First-principles data

| Compound | Symmetry | Method | Remark | Theoretical bandgap energy [eV] | observed |
|---|---|---|---|---|---|
| In31 N1 O31 Tc1 | Cm | r2SCAN | - | 0.66 | - |
| Li3Cd20SbSe24 | R3 | HSE06 | - | 0.95 | - |
| Na2 Se3 Sn1 | Cmc2_1 | HSE06 | - | 2.28 | - |
| La2Pd2Pb | P4/mbm | r2SCAN | - | 0.00 | - |
| F1 Mo3 O35 Sc17 Tc1 | P1 | HSE06 | - | 1.73 | - |
| Mg23 Nd6 | Fm-3m | r2SCAN | 4f levels left out | 0.00 | - |
| Be1 C1 N2 Si2 | Cm | HSE06 | - | 3.68 | - |
| InS | Pbca | DD-r2SCANH with spin-orbit coupling | - | 2.93 | InS (orthorhombic, Pnnm): band gap 2.11 eV (single crystal, 10 K, optical absorption) |
| ordered In0.875Al0.125As | P2_13 | HSE06 | - | 0.72 | - |
| Be1 Po2 Zn1 | I-42d | DD-r2SCANH with spin-orbit coupling | - | 0.73 | - |
| Y2Sc2C3 | I213 | r2SCAN+rVV10 | - | 0.80 | - |
| ordered Sn0.5Si0.5F3 | R-3 | r2SCAN+rVV10 | - | 5.13 | - |
| N2 Tc1 Tm1 | Pnma | r2SCAN | 4f levels left out | 0.00 | - |
| Bi2 Ni1 O4 | P4/ncc | HSE06 | - | 2.25 | - |
| B32 F1 Li8 Ti12 | R-3m | r2SCAN | - | 0.00 | - |
| YAsTe | Pnma | r2SCAN+rVV10 | - | 0.36 | - |
| H4 Li2 O6 Te1 | C2/c | HSE06 | - | 5.09 | - |
| Rb2TiO3 | C2/m | DD-r2SCANH with spin-orbit coupling | - | 7.16 | - |
| BaCaSi | P4/nmm | DD-RSH-CAM with spin-orbit coupling | - | 0.30 | - |
| Mg1 Rh1 Si1 | Pnma | HSE06 | - | 0.00 | - |
| (N2O)(CF4)2(PF5)5 | R3m | DD-r2SCANH | - | 12.42 | - |
| half-Heusler HfIrSb | F-43m | HSE06 | - | 1.69 | - |
| K2 S5 Zn2 Zr1 | Cmcm | r2SCAN | - | 0.93 | - |
| O6 Pt3 Sr1 | C2/m | HSE06 | - | 1.72 | - |
| Mg3Hf5O13 | P-1 | HSE06 | - | 6.09 | - |
| LuNb3O6 | P6322 | DD-RSH-CAM with spin-orbit coupling | - | 2.29 | - |
| La3MgAlO7 | P63 | r2SCAN+U | - | 4.19 | - |
| Nb1 Ni6 Zr1 | Pmm2 | r2SCAN | - | 0.00 | - |
| As3 Bi1 O6 | P-1 | HSE06 | - | 3.69 | - |
| K3 O1 Sb1 | Cm | r2SCAN+rVV10 | - | 1.32 | - |
| Be3 Si1 W2 | P6_3/mmc | r2SCAN | - | 0.00 | - |
| Ba2 Ga2 O12 Sr2 Te1 Ti1 | R-3m | HSE06 | - | 2.65 | - |